Calculated properties

At the LDA level, the (11-20) surface of ZrTiGe2 (P-6m2) (4.0 Å film) shows an E$_{vac}$ − E$_F$ of 4.29 eV.
According to PBE, the (010) surface of ZrGeSi (Fdd2) (9.1 Å film) has an E$_{vac}$ − E$_F$ of 3.48 eV.
At the PBEsol level, a slab cut parallel to the (001) plane of Ta$_3$Ge$_2$Si$_4$ (thickness ≈ 13 Å, indexed as {0001} in the underlying hexagonal cell) shows an E$_{vac}$ − E$_F$ of 4.27 eV.
According to PBE, a slab cut parallel to the (100) plane of WP (tungsten phosphide) (thickness of about 9 Å, with substitution of the outermost P by N) has an E$_{vac}$ − E$_F$ of 4.69 eV.
At the r2SCAN0+D4 level, MgCdZn$_2$O$_4$(010) surface (Amm2) (4.0 Å thick layer) shows an E$_{vac}$ − E$_F$ of 5.85 eV.
According to PBE, Cu$_2$NiSn(001) surface (Cmcm) (4.3 Å thick layer) has an E$_{vac}$ − E$_F$ of 4.47 eV.
According to r2SCAN, a 2D sheet of CdI2-type iron(II) bromide (P$\bar{3}$m1) (N = 2 layers) has an E$_{vac}$ − E$_F$ of 5.23 eV.
According to WC, Co$_2$NiSi$_6$(100) surface (Immm) (3.8 Å thick layer) has an E$_{vac}$ − E$_F$ of 4.65 eV.
At the PBE level, FeCoB$_2$(100) surface (Pmn2$_1$) (9.0 Å thick layer) shows an E$_{vac}$ − E$_F$ of 4.85 eV.
According to PBEsol, Nb$_2$Mo$_3$(100) surface (C2/m) (6.5 Å thick layer) has an E$_{vac}$ − E$_F$ of 3.76 eV.
According to PBE, the (100) surface of ε-Ti2N (P42/mnm) (5.0 Å film) has an E$_{vac}$ − E$_F$ of 3.35 eV.
At the PBEsol level, PdPtSbSn(11$\bar{2}$0) surface (P3m1) (8.2 Å thick layer) shows an E$_{vac}$ − E$_F$ of 4.72 eV.
According to PBE+D3(BJ), a 2D sheet of 3R-niobium disulfide (1-layer slab) has an E$_{vac}$ − E$_F$ of 6.05 eV.
According to PBEsol, Ta$_2$MoCo(110) surface (Fm$\bar{3}$m) (4.4 Å thick layer) has an E$_{vac}$ − E$_F$ of 4.46 eV.
At the r2SCAN level, the (110) facet of NbO (niobium monoxide) (Pm$\bar{3}$m) (13.8 Å thick layer) shows an E$_{vac}$ − E$_F$ of 3.21 eV.
At the PBEsol level, rock salt scandium monosulfide(001) surface (Fm$\bar{3}$m) (10.3 Å thick layer) shows an E$_{vac}$ − E$_F$ of 2.88 eV.
According to PBE, orthorhombic iridium monosilicide(100) surface (11.1 Å thick layer) has an E$_{vac}$ − E$_F$ of 4.97 eV. In experiments on IrSi (Pnma), the work function is 5.08 eV (photoemission in UHV).
According to PBEsol, a slab cut parallel to the (001) plane of Nb$_3$Au$_2$ (thickness of about 8 Å, with substitution of the outermost Au by Zn) has an E$_{vac}$ − E$_F$ of 4.52 eV.
At the r2SCAN level, the (111) surface of purple plague (AuAl2) (Fm-3m) (13.9 Å film) shows an E$_{vac}$ − E$_F$ of 4.36 eV.
According to LDA, NiAuCu$_2$In$_2$(11$\bar{2}$0) surface (P3m1) (6.6 Å thick layer) has an E$_{vac}$ − E$_F$ of 4.73 eV.
At the SCAN level, the (11$\bar{2}$0) facet of CuCrS$_2$ (copper chromium disulfide) (R3m) (3.5 Å thick layer) shows an E$_{vac}$ − E$_F$ of 5.04 eV.
According to RPBE, Nb$_2$CN(100) surface (C2/m) (13.4 Å thick layer) has an E$_{vac}$ − E$_F$ of 3.12 eV.
According to LDA, a (100) film of CoAl (about 8 Å thick (on the ordered crystal's own axes), with Si for the outermost Al) has an E$_{vac}$ − E$_F$ of 4.78 eV.
According to PBEsol, a slab cut parallel to the (001) plane of Mo (molybdenum) (~11 Å thick) has an E$_{vac}$ − E$_F$ of 4.02 eV.